Within PBEsol, Ti3NbC2 (R-3m) is found to have a phonon-limited resistivity at 300 K of 32.8 μΩ cm. Within r²SCAN, ordered BaAl2Si1.5Sn0.5 (P-4m2) is found to have a phonon-limited resistivity at 300 K of 24.0 μΩ cm. Within r²SCAN, Mg3Y3IrSi2 (P-62m) is found to have a phonon-limited resistivity at 300 K of 39.8 μΩ cm. Within r²SCAN, CoAl (P4/mmm) is found to have a phonon-limited resistivity at 300 K of 3.4 μΩ cm. In the lab, CoAl (Pm-3m) shows a resistivity of 14 μΩ cm (295 K). AlCu (Cmcm) was studied in r²SCAN, where its phonon-limited resistivity at 300 K equals 5.3 μΩ cm. Experimentally, AlCu (body-centered orthorhombic) has a resistivity of 11.4 μΩ cm. Within PBEsol, Ca2Mg3Cu (R-3m) is found to have a phonon-limited resistivity at 300 K of 14.9 μΩ cm. Within PBEsol, CdAuSn (F-43m) is found to have a phonon-limited resistivity at 300 K of 8.1 μΩ cm. Within PBEsol, TaAlB (Cmcm) is found to have a phonon-limited resistivity at 300 K of 16.9 μΩ cm.